DFT results

ZrGeTe [P4/nmm], (100) surface, 7.8 Å film | PBEsol | specific surface energy 1.33 J/m^2
ordered Hf0.5Ti0.5Si2 [No. 38], (010) surface, thickness t = 7.2 Å | MACE-MPA-0 (machine-learned potential) | specific surface energy 2.04 J/m^2
ordered In0.5Ga0.5S [No. 160], silicon atom occupying a gallium lattice site, 1/7 substitution | PBE+D3(BJ) | unit cell dimension a 3.731 Å | lattice constant c 23.61 Å | average distance from the dopant site to its 4 nearest neighbors 2.311 Å | change in average atomic volume -0.078 %
indium monoselenide [No. 58] | MACE-MPA-0+D3(BJ) (machine-learned potential) | formation energy from the elements -0.51 eV/atom [experiment: InSe (R3m): formation enthalpy = -118 kJ/mol (at 298 K)]
Ga2AlRh3Th3 [No. 38] | r2SCAN | computed E_gap 0.00 eV
moncheite (platinum ditelluride), bromine atom occupying a tellurium lattice site, 1/18 substitution | PBE (remark: doubtful: it includes the strain energy of another functional's geometry) | substitution energy 0.36 eV
Nb3B2 [No. 127], (100) surface, thickness t = 6.2 Å | r²SCAN+rVV10 (remark: doubtful: it includes the strain energy of another functional's geometry) | specific surface energy 3.48 J/m^2
MnP-type nickel monosilicide [No. 62] | PBE | average volume per atom 12.3 Å³/atom [experiment: volume = 12.09 Å³/atom (diffraction)]
griceite (lithium fluoride), oxygen atom occupying a fluorine lattice site, 1/27 substitution | TASK | total spin moment ms of the cell 1 μB | largest single-site spin moment (m_max) 0.541 μB
InGa3P2Sb2 [Fmm2] | PBEsol | average volume per atom 25.4 Å³/atom
NbC, (001) film, about 11 Å thick, with Hf for the outermost Nb | rSCAN (remark: doubtful) | WF 3.31 eV
Ge2PbC3 [No. 156] | WC | electronic DOS in a window of about ±0.4 eV centered on the Fermi energy 0.171 states/eV per atom
ordered In0.5Ga0.5As0.5Sb0.5 [No. 156], (11-20) surface, thickness t = 10.7 Å | optB88-vdW (remark: doubtful: it includes the strain energy of another functional's geometry) | specific surface energy 0.52 J/m^2
caesium oxide [No. 166], (11-20) surface, thickness t = 4.3 Å | LDA | specific surface energy 0.32 J/m^2
ordered AlTe0.375Se0.375S0.25 [No. 6] | PBE+D3(BJ) | electron effective mass m* 0.60 m_0
ordered WSe1.5Te0.5 [No. 164], neutral tellurium self-interstitial, 36-atom simulation cell, with respect to the elemental phases | PBE+rVV10L (remark: doubtful: it includes the strain energy of another functional's geometry) | formation energy E_f 1.83 eV
orthorhombic ZnGeN2 [Pna21], (100) surface, 10.8 Å film | HSE06@PBE | computed smallest direct gap 2.381 eV [experiment: bulk ZnGeN2 (beta-NaFeO2-type orthorhombic, Pna21): band gap = 3.4 eV (powder, UV-vis diffuse reflectance)]
wurtzite InN [P63mc], (10-10) surface, 6.1 Å film | LDA | E_vac − E_CBM 4.90 eV [experiment: InN (P63mc): electron affinity = 5.8 eV]
ordered Mg0.5Cd0.5S0.5Se0.5 [No. 156], (11-20) surface, thickness t = 12.5 Å | PBEsol | specific surface energy 0.40 J/m^2
tetragonal molybdenum dioxide, (001) surface, thickness t = 4.8 Å | CHGNet 0.3.0 (machine-learned potential) | specific surface energy 1.16 J/m^2
tantala [No. 65] | LDA | computed largest eigenvalue gap in the neighborhood of the Fermi level 2.054 eV | computed energy gap between occupied and unoccupied states 2.054 eV [experiment: Ta2O5 (phase not stated): band gap = 4.0 eV (approximate)]
ScBaO2I [No. 63], (100) surface, thickness t = 6.0 Å | PBEsol | ionization energy 6.02 eV
In3Sc4N7 [No. 166], titanium atom occupying a scandium lattice site (site 2 of 2), x_Ti = 8.33% | PBE | unit cell dimension a 3.245 Å | lattice constant c 55.50 Å | average distance from the dopant site to its 6 nearest neighbors 2.195 Å | change in average atomic volume -0.997 %
GaBAs2 [No. 160], (11-20) surface, thickness t = 7.5 Å | PBE | computed E_gap 0.66 eV